Within LDA, monoclinic GeHg₂Se₂Si in Pc, No. 7 (remark: doubtful: it includes the strain energy of another functional's geometry) is found to have a formation energy referenced to the Pmn21 phases of HgGeSe and HgSiSe of -2.325 meV/atom. Within r2SCAN, rhombohedral Al₄C₃ (biaxially strained by -1% in the (101̄0) plane) is found to have a frequency of the lowest Γ-point optical mode (negative values denote imaginary frequencies) of 178.9 cm-1, an isotropic average of the lattice thermal conductivity tensor at 300 K of 31.06 W/m·K, a κ_ph(300 K) perpendicular to the c axis of 31.78 W/m·K, a lattice thermal conductivity in the c direction at 300 K of 29.61 W/m·K and an orientation-averaged phonon thermal conductivity at 300 K for isotopically pure material of 31.11 W/m·K. Within PBEsol, orthorhombic Pb₃Si₃Sn₂ in Cmm2, No. 35 (biaxially strained by -0.5% in the (001) plane) is found to have a D(E) averaged from about 0.2 eV below to about 0.2 eV above E_F of 0.195 states/eV per atom, a strain energy of 0.288 meV/atom and a mean in-plane stress (negative in compression) of -0.281 GPa. InAlPAs in Pmm2 was studied in PBEsol, where its computed minimum direct energy gap equals 1.025 eV. Within HSE06, trigonal AgAlS₂ in P3m1, No. 156 is found to have an atomic volume of 18.4 Å³ per atom. In the lab, it shows a volume of 18.14 Å³/atom (diffraction). Within PET-OMat-S (machine-learned potential), TiTaGe in I4/mmm is found to have a stiffness matrix element C44 of 29.59 GPa and a Poisson's ratio (Hill) of 0.388. Hf4Ir4BiSb3 in P-43m was studied in r2SCAN-L, where its reciprocal of the direction-averaged inverse hole effective mass equals 0.226 m0 and its formation energy referenced to the F4̄3m phases of HfIrSb and HfIrBi equals 3.032 meV/atom. tetragonal Nb₂Ru₃Y in P4/mmm, No. 123 was studied in HSE06, where its atomic volume equals 17.1 Å³ per atom. Within LDA, rhombohedral AlGaTe₃ in R3c, No. 161 (remark: without LO-TO splitting) is found to have a maximum zone-center phonon frequency (no LO-TO splitting) of 264 cm-1. Within PBEsol, monoclinic CuLi₅O₄ in C2/m, No. 12 (biaxially strained by -0.5% in the (100) plane) is found to have a strain energy of 0.232 meV/atom and a mean in-plane stress (negative in compression) of -0.801 GPa. Within PBEsol, La2Pt in I4/mcm is found to have a D(E) averaged from about 0.2 eV below to about 0.2 eV above E_F of 1.158 states/eV per atom, a G_Hill of 13.94 GPa, an isotropic Young's modulus in the Voigt–Reuss–Hill (VRH) scheme of 38.72 GPa, a stiffness matrix element C11 of 91.30 GPa, a stiffness matrix element C12 of 64.64 GPa and a stiffness matrix element C13 of 44.47 GPa. orthorhombic Cd₄SSe₂Te in Cmmm, No. 65 was studied in r2SCAN, where its atomic volume equals 23.5 Å³ per atom.